Computed values

Q: What does WC give for the germanium-I(111) surface (16.4 Å film, hydrogen-capped)?
A: The ionization potential is 4.3 eV.

Q: What does rVV10 give for a 2D sheet of SnGeBi4Te8 [P-1] (1 layer)?
A: The ionization potential is 5.2 eV.

Task: estimate the rev-vdW-DF2 result for a S atom occupying a N lattice site (SN) (next to 3 B) in SbBN2 [P-3m1] (1 in 16).
Answer: lattice constant a 2.927 Å, lattice constant c 15.26 Å, mean distance from the doped site to its 3 nearest neighbours 1.973 Å and change in volume per atom 0.643 %

Q: What does DFT-PBEsol give for NbTiC [P3m1]?
A: The lattice constant a is 3.058 Å, the lattice constant c is 4.896 Å, the density is 6.399 g/cm³, the mean distance to the nearest neighbour is 2.135 Å and the shortest distance between two atoms is 2.116 Å.

Q: What does DFT-PBEsol give for the AgCo(11-20) surface [P-6m2] (8.0 Å film)?
A: The net magnetic moment is 0.9 μB per atom.

Task: estimate the DFT-PBEsol result for the InSn(010) surface [C2/m] (6.7 Å film).
Answer: surface energy 0.4 J/m²

Task: estimate the PET-OMAD-S (machine-learned potential) result for a Sb atom occupying a S lattice site (SbS) (next to 3 Sn) in Sn3MoS8 [R-3m] (1 in 16).
Answer: substitution energy 0.3 eV

Task: estimate the DFT-PBEsol result for the potassium bisulfide(110) surface [P2_1/m] (9.5 Å film).
Answer: ionization potential 4.6 eV

Q: What does DFT-PBE give for the (10-10) surface of TiSiC2 [P63mc] (8.3 Å film)?
A: The mean distance to the nearest neighbour is 1.874 Å, the distance between the film's outermost nuclei is 7.893 Å and the shortest distance between two atoms is 1.807 Å.

Q: What does HSE06@PBE give for ordered GaP0.5As0.5 [C2/m]?
A: The computed band gap is 1.0 eV.
In experiments on GaP0.5As0.5 (alloy, F-43m), the band gap is 2.0 eV (300 K).

Task: estimate the DFT-PBE result for BiNaSeTe [R3m].
Answer: mean electron effective mass 0.15 electron masses

Task: estimate the PBE+U result for a Ga atom occupying a Zn lattice site (GaZn) in ZnCdMgO3 [P3m1] (1 in 4).
Answer: computed widest gap near the Fermi level 0.892 eV and computed gap between filled and empty levels 0.000 eV

Q: What does PET-OMAD-S (machine-learned potential) give for PbPdSr4 [Pmn2_1]?
A: The lowest optical phonon at the zone centre (negative if imaginary) is 39.14 cm⁻¹.

Task: estimate the MACE-MPA-0 (machine-learned potential) result for TlAgTe [Pnma].
Answer: volume 29 Å³ per atom
When it is measured, the volume is 27.63 Å³/atom (diffraction).

Q: What does PET-OMat-S (machine-learned potential) give for the (010) surface of Hf2TiC3 [Cmmm] (6.8 Å film)?
A: The surface energy is 1.7 J/m².

Task: estimate the DFT-PBEsol result for the (10-11) surface of PtNi2 [P-3m1] (6.4 Å film).
Answer: surface energy 2.4 J/m²